strontium zinc magnesium silicide Sr3ZnMg3Si2 (space group P-62m, #189) | DFT-PBEsol | theoretical band gap: 0.0 eV
scandium telluride Sc2Te (space group I4/mmm, #139), +3% biaxial strain in the (001) plane, other dimensions held | DFT (LDA) | density of states within about 0.2 eV of the Fermi level: 1.014 states/eV per atom | energy relative to the unstrained cell: 21.30 meV/atom | mean in-plane stress, positive in tension: 4.811 GPa
tin silicide Sn2Si (space group C2/m, #12) | PET-MAD-S 1.6 (machine-learned potential) | volume: 29 Å³/atom
TiWCN (space group Amm2) | SevenNet-0 (machine-learned potential) (remark: without LO-TO splitting) | top optical phonon: 615 cm-1
Li2Zn3Al intermetallic (space group R-3m, #166) | DFT-HSE06 | volume: 16 Å³/atom
hafnium cobalt boride HfCo3B (space group Pm-3m, #221) | DFT-PBEsol (remark: without LO-TO splitting) | top optical phonon: 701 cm-1
SbSe (space group P-3m1, #164) | r2SCAN+D3(BJ) (remark: without LO-TO splitting) | top optical phonon: 204 cm-1
rock-salt scandium monosulfide (space group Fm-3m, #225), -1.5% uniaxial strain along [001] | DFT-HSE06 | volume: 17 Å³/atom; vs measured: unstrained ScS (Fm-3m): volume = 17.23 Å³/atom (diffraction)
CsKCd2Cl4Br2 (space group I4/mmm, #139) | B3LYP | shear modulus (Hill average): 12.47 GPa | Young's modulus (Hill average): 32.61 GPa | highest zone-centre vibration of the computed cell: 248.2 cm⁻¹ | Poisson's ratio (Hill average): 0.307 | longitudinal speed of sound in a polycrystal: 3.520 km/s | transverse speed of sound in a polycrystal: 1.857 km/s
Na2InBi intermetallic (space group Cmcm, #63) | HISS | volume: 30 Å³/atom
magnesium zirconium oxide Mg2ZrO4 (space group Pbam, #55) | M06 | theoretical band gap: 6.3 eV
Sr3AsSb (space group Pmmn) | evGW@r2SCAN | theoretical band gap: 1.4 eV